Calculated properties

compound  space group  theory  volume [Å³ per atom]  observed
cubic strontium difluoride  -  PET-OMATPES (a learned potential that was trained on r2SCAN), at its own relaxed structure and not DFT's  16.2  volume 15.54 Å³/atom (diffraction)
monoclinic Bi1 O12 Pb3 V3  Cc, #9  optB88-vdW  16.6  -
tetragonal Cu2 Rb2 S4 Ti1  P42/mcm, #132  revPBE+D3  22.1  volume 22.95 Å³/atom (153 K, diffraction)
Heusler Pd2HfAl  Fm-3m  optB88-vdW  16.5  -
orthorhombic tetraindium triselenide  Pnnm, #58  revTPSS  27.3  -
orthorhombic K4 Nb2 S11  Pca21, #29  PBE+D3  25.2  volume 25.87 Å³/atom (293 K, diffraction)
orthorhombic caesium sulphate  -  BLYP  22.6  volume 20.00 Å³/atom (diffraction)
TmIn3  Pm-3m  r2SCAN0  23.7  volume 22.10 Å³/atom (diffraction)
hexagonal Ge3 Sc5  P63/mcm, #193  MACE-MPA-0 (a learned potential that was trained on PBE), at its own relaxed structure and not DFT's  20.3  -
CsCl-type TiOs  -  r2SCAN+D4  14.5  volume 14.47 Å³/atom (diffraction)
FeAl2O4  Fd-3m  B3LYP  9.8  volume 9.69 Å³/atom (diffraction)
spinel iron(II) orthogermanate  -  B3LYP  10.9  volume 10.63 Å³/atom (diffraction)
trigonal Cs1 O12 Se2 Ta3  P-3m1, #164  SCAN  15.7  volume 15.47 Å³/atom (293 K, diffraction)
rock-salt NaBr  Fm-3m  AM05  27.2  volume 26.65 Å³/atom (305 K, diffraction)
β-gallia  C2/m, #12  B3LYP  10.8  volume 10.44 Å³/atom (273 K, diffraction)
monoclinic barium pentatitanate  P21/c, #14  DFT-LDA  11.3  volume 11.77 Å³/atom (diffraction)